CsScCl3 (P63/mmc)
functional: PET-OMat-S (machine-learned potential)
cell volume per atom: 30.9 Å^3/atom
lab value: volume 28.28 Å³/atom (diffraction)

ordered Si0.125Ge0.875 (#38)
functional: PBE
cell volume per atom: 23.3 Å^3/atom

ferroelectric LiTaO3 (R3c)
functional: PET-OMAD-S+D3(BJ) (machine-learned potential)
cell volume per atom: 10.2 Å^3/atom
lab value: volume 10.57 Å³/atom (293 K, diffraction)

Ga1 In2 N4 Y1 (#6), under an applied pressure of 3 GPa
functional: MACE-MPA-0 (machine-learned potential)
cell volume per atom: 15.1 Å^3/atom